Computed values

| Compound | Space group | Case | measured | Functional | Remark | Result |
|---|---|---|---|---|---|---|
| rutile magnesium difluoride | P4₂/mnm | (001) biaxial strain, ε∥ = +1.5% | unstrained MgF2 (P42/mnm): band gap = 12.2 eV | r2SCAN | - | calculated width of the largest electronic gap close to EF 7.685 eV; calculated HOMO-LUMO gap 7.685 eV |
| β-Si3N4 | P63/m | Ge substituting for Si, 1 in 12 | undoped Si3N4 (amorphous): band gap = 5.0 eV (approximate value) | PBE0@PBE | - | calculated width of the largest electronic gap close to EF 6.207 eV; calculated HOMO-LUMO gap 6.207 eV |
| orthorhombic ordered Si₀.₅Ge₀.₄Sn₀.₁ | Imm2 | neutral Si_Sn, simulation box of 50 atoms | - | HSE06@PBE | - | calculated width of the largest electronic gap close to EF 0.669 eV; calculated HOMO-LUMO gap 0.669 eV |
| wurtzite gallium monophosphide | P6₃mc | - | GaP (wurtzite, P63mc): band gap = 2.13 eV (nanostructure, 4 K) | PBEsol0 | - | calculated width of the largest electronic gap close to EF 2.766 eV; calculated HOMO-LUMO gap 2.766 eV |
| tetragonal AuGaGeSe₄ | I4̄ | neutral Ge_Se, simulation box of 35 atoms | - | HSE06@PBE | - | calculated width of the largest electronic gap close to EF 0.815 eV; calculated HOMO-LUMO gap 0.815 eV |
| Al2S3 | R-3c | neutral H interstitial, 40-atom cell | undoped Al2S3 (wurtzite): band gap = 4.1 eV (298 K) | PBEsol | - | calculated width of the largest electronic gap close to EF 1.978 eV; calculated HOMO-LUMO gap 0.000 eV |
| orthorhombic lithium chloride (LiCl) | Immm | neutral V_Cl, biaxially strained by +1.5% in the (110) plane, cell of 54 atoms | undoped LiCl (NaCl structure, Fm-3m): band gap = 9.3 eV | HSE06@PBE | - | calculated width of the largest electronic gap close to EF 4.529 eV; calculated HOMO-LUMO gap 1.326 eV; total spin moment per cell 1 μ_B; maximum local spin moment 0.014 μ_B |
| rhombohedral scandium orthoaluminate (ScAlO₃) | R3c | neutral V_Al, simulation box of 40 atoms | - | PBE | - | calculated width of the largest electronic gap close to EF 4.273 eV; calculated HOMO-LUMO gap 0.100 eV |
| YNbO4 | P2/c | W substituting for Nb, 1 in 4 | undoped YNbO4 (C2/c): band gap = 4.1 eV | LDA | - | calculated width of the largest electronic gap close to EF 3.036 eV; calculated HOMO-LUMO gap 0.000 eV |
| monoclinic ordered Ge₀.₅Si₀.₅O₂ | P2₁/c | - | - | HSE06@PBE | - | calculated width of the largest electronic gap close to EF 4.575 eV; calculated HOMO-LUMO gap 4.575 eV |
| monoclinic Y₂TaNbO₈ | C2 | neutral V_O (site 3 of 4), simulation box of 24 atoms | - | PBEsol | - | calculated width of the largest electronic gap close to EF 2.665 eV; calculated HOMO-LUMO gap 0.787 eV |
| rhombohedral indium gallium zinc oxide (InGaZnO₄) | R3m | neutral Zn_Ga, simulation box of 28 atoms | undoped InGaZnO4 (R-3m): band gap = 3.27 eV (powder, optical gap) | PBE | doubtful: the moment doesn't fit the electron count, so bands are partly filled on this k-mesh | calculated width of the largest electronic gap close to EF 1.262 eV; calculated HOMO-LUMO gap 0.000 eV |
| monoclinic SnGe₃Si₂N₈ | Pm | neutral V_N (site 8 of 8), simulation box of 28 atoms | - | LDA | doubtful | calculated width of the largest electronic gap close to EF 0.836 eV |
| MgAgAs-type TiPtGe | - | Bi_Ge, 1 in every 8 substituted | - | r2SCAN | - | calculated width of the largest electronic gap close to EF 0.972 eV; calculated HOMO-LUMO gap 0.000 eV |
| trigonal GeSi₅ | P3m1 | Al_Ge (site 2 of 2), 1 in every 6 substituted | - | optB88-vdW | - | calculated width of the largest electronic gap close to EF 0.411 eV; calculated HOMO-LUMO gap 0.000 eV |
| trigonal ordered Si₀.₅Ge₀.₅ | P3m1 | Sb_Ge (site 5 of 6), 1 in every 18 substituted | Si0.5Ge0.5 (alloy, amorphous): optical gap = 1.43 eV (film, hydrogenated a-Si,Ge:H, about 50 at.% Ge, magnetron sputtered, Tauc plot) | PBE | - | calculated width of the largest electronic gap close to EF 0.388 eV; calculated HOMO-LUMO gap 0.000 eV |
| cubic potassium magnesium hydride (KMgH₃) | Pm3̄m | neutral V_H, simulation box of 40 atoms | - | HSE06@PBE | - | calculated width of the largest electronic gap close to EF 2.035 eV; calculated HOMO-LUMO gap 1.060 eV; maximum local spin moment 0.034 μ_B |
| Ge6SeTe5 | Cm | neutral Ge-on-Te antisite (site 3 of 5), 36-atom cell | - | PBEsol | - | calculated width of the largest electronic gap close to EF 0.333 eV; calculated HOMO-LUMO gap 0.000 eV |
| chalcopyrite copper indium selenide | I4̄2d | - | band gap = 1.03 eV | HSEsol | - | calculated width of the largest electronic gap close to EF 0.640 eV; calculated HOMO-LUMO gap 0.640 eV |
| trigonal ScAlSe₃ | P3m1 | Pb_Al, 1 in every 7 substituted | - | LDA | - | calculated width of the largest electronic gap close to EF 1.507 eV; calculated HOMO-LUMO gap 0.000 eV |
| monoclinic ordered Ga₀.₇₅Al₀.₂₅N | Pm | - | Ga0.75Al0.25N (alloy): optical gap = 4.2 eV (film, nanostructure, 10 K, approximate absorption edge, waveguide layer in GaN quantum dot heterostructure, photoluminescence excitation) | LDA | - | calculated width of the largest electronic gap close to EF 2.426 eV; calculated HOMO-LUMO gap 2.426 eV |
| ordered GaSe₀.₇₅S₀.₂₅ | - | Cd_Ga (site 4 of 4) in a sheet, 1 in every 16 substituted | - | PBEsol | - | calculated width of the largest electronic gap close to EF 1.466 eV; calculated HOMO-LUMO gap 0.123 eV |
| tetragonal Mg₃MnTe₄ | P4̄m2 | Sb_Mn, 1 in every 4 substituted | - | r2SCAN0 | doubtful | calculated width of the largest electronic gap close to EF 1.808 eV |
| Mg6SbAs3 | Cm | neutral Mg vacancy (site 1 of 6), 30-atom cell | - | PBE | - | calculated width of the largest electronic gap close to EF 0.600 eV; calculated HOMO-LUMO gap 0.000 eV |
| monoclinic GeSi₂N₄ | Pm | - | - | r2SCAN | - | calculated width of the largest electronic gap close to EF 4.208 eV; calculated HOMO-LUMO gap 4.208 eV |
| delafossite silver indium oxide | - | - | band gap = 1.92 eV (α, delafossite) | HSE06@PBE | - | calculated width of the largest electronic gap close to EF 1.405 eV; calculated HOMO-LUMO gap 1.405 eV |
| 4H-ZnS | P63mc | neutral S vacancy (site 2 of 2), under -1.5% of biaxial strain in the (0001) plane, 32-atom cell | undoped ZnS (4H, P63mc): band gap = 3.85 eV | PBE+D3 | - | calculated width of the largest electronic gap close to EF 1.747 eV; calculated HOMO-LUMO gap 1.747 eV |
| HfSn3O8 | C222 | neutral Hf interstitial, 36-atom cell | - | r2SCANh | - | calculated width of the largest electronic gap close to EF 1.587 eV; calculated HOMO-LUMO gap 1.454 eV |
| BiSbTe₃ | - | As_Te (next to 2 Bi and 4 Sb) in a sheet, doped with 8.33% arsenic | - | HSE06 | - | calculated width of the largest electronic gap close to EF 0.726 eV; calculated HOMO-LUMO gap 0.000 eV |
| rhombohedral ScZnAlO₄ | R3m | neutral Znᵢ, simulation box of 28 atoms | - | LDA | - | calculated width of the largest electronic gap close to EF 2.056 eV; calculated HOMO-LUMO gap 1.225 eV |
| cassiterite (tin(IV) oxide) | - | neutral V_Sn, simulation box of 24 atoms | SnO2 (P42/mnm): band gap = 3.5 eV (n-type electrode) | HSE06 | doubtful | calculated width of the largest electronic gap close to EF 1.048 eV |
| In4AlSb5 | Cm | Pb substituting for In (site 1 of 4), 1 in 12 | - | r2SCAN | - | calculated width of the largest electronic gap close to EF 0.271 eV; calculated HOMO-LUMO gap 0.000 eV |